DFT results

compound, space group, system, theory, remark, result, measured
boron monosulfide, Fmm2, on the lattice of BSe, r2SCAN+rVV10, -, hole effective mass m_h* harmonically averaged over directions 1.082 m0; optical transition energy (median) 6.888 eV, "unstrained BS (R-3m): hole mass = 0.93 m_e (in the basal plane, 295 K, micro-ARPES)"
HgGeSe, Pmn2₁, -, r2SCAN meta-GGA, doubtful: it relaxed to a cell whose proportions differ from the given one's by over 8%, cell volume per atom 28 Å^3/atom, -
NbZrSe₂Te₂, Cm, -, r2SCAN+D3(BJ), -, cell volume per atom 26 Å^3/atom, -
TlSnSbBr₆, P312, -3.6% biaxial strain in the (0001) plane, HSE06 hybrid DFT, -, computed band gap E_g 2.6 eV, -